{"formula": "L10 NiFe", "case": "input structure: Cmmm, No. 65", "xc": "PW91", "magnetization M [μB/atom]": 1.6, "expt.": "Fe0.5Ni0.5 (alloy, Fm-3m): saturation moment per atom 1.56 μB (single crystal, 300 K, disordered, volume magnetization)"}
{"formula": "tetragonal Mn2PtNi5 intermetallic", "sg": "P4/mmm", "xc": "LAK", "magnetization M [μB/atom]": 1.4}
{"formula": "tetragonal hafnium vanadium oxide (HfVO4)", "sg": "P-421m", "case": "spins antiparallel between neighbouring (100) planes", "xc": "DFT (PBEsol)", "magnetization M [μB/atom]": 0.0}
{"formula": "monoclinic niobium molybdenum vanadium oxide (Nb2MoVO8)", "sg": "Pm", "case": "[100] axis strained uniaxially by -2%", "xc": "DFT (PBEsol)", "magnetization M [μB/atom]": 0.1}
{"formula": "hexagonal FeCo7 intermetallic", "sg": "P-6m2", "case": "-0.8% (0001) biaxial strain", "xc": "DFT (PBEsol)", "magnetization M [μB/atom]": 1.7}
{"formula": "TiVHfS6", "case": "sheet", "xc": "DFT (PBEsol)", "magnetization M [μB/atom]": 0.1}
{"formula": "monoclinic vanadium niobium oxide (VNbO4)", "sg": "P21", "xc": "HSE06+D3(BJ)", "magnetization M [μB/atom]": 0.3}
{"formula": "tetragonal MnFePd3Ni3 intermetallic", "sg": "P-4m2", "xc": "DFT (PBE)", "magnetization M [μB/atom]": 1.2}
{"formula": "monoclinic PdNi intermetallic", "sg": "C2/m", "xc": "DFT (PBEsol)", "magnetization M [μB/atom]": 0.5}
{"formula": "cubic CoFeNi6 intermetallic", "sg": "Fm-3m", "xc": "DFT (PBE)", "magnetization M [μB/atom]": 1.1}
{"formula": "tetragonal tantalum cobalt carbide (Ta3Co5C2)", "sg": "P4/mbm", "xc": "DFT (PBE)", "magnetization M [μB/atom]": 0.4}
{"formula": "orthorhombic tungsten vanadium oxide (WV3O8)", "sg": "Pmmm", "xc": "PW91", "magnetization M [μB/atom]": 0.4}
{"formula": "Heusler MnNi2Sn", "xc": "r2SCAN+rVV10", "magnetization M [μB/atom]": 1.1, "expt.": "saturation moment per atom 1.05 μB (L2_1 Heusler)"}
{"formula": "CrSBr", "sg": "Pmmn", "case": "-0.8% uniaxial strain along [001]", "xc": "rSCAN", "magnetization M [μB/atom]": 1.0, "expt.": "unstrained CrSBr (orthorhombic layered van der Waals, Pmmn): saturation moment per atom 0.9167 μB (single crystal, in a saturating field, magnetization)"}
{"formula": "tetragonal lithium vanadium oxide (LiVO2)", "sg": "I41/amd", "xc": "DFT (PBEsol)", "magnetization M [μB/atom]": 0.0}
{"formula": "rhombohedral RuCo intermetallic", "sg": "R-3m", "xc": "DFT (PBE)", "remark": "not the ground state", "magnetization M [μB/atom]": 0.6}